Crystal  Symmetry  System  experiment  Method  Calculated widest gap in the density of states around EF [eV]  Calculated occupied-unoccupied gap [eV]
cubic hafnium(IV) nitride  -  -  band gap = 2.05 eV (soft X-ray absorption and emission spectroscopy)  r²SCAN+rVV10  1.344  1.344
KClF6  R-3  Br substituting for Cl, 1 in 4  -  LAK  3.524  3.524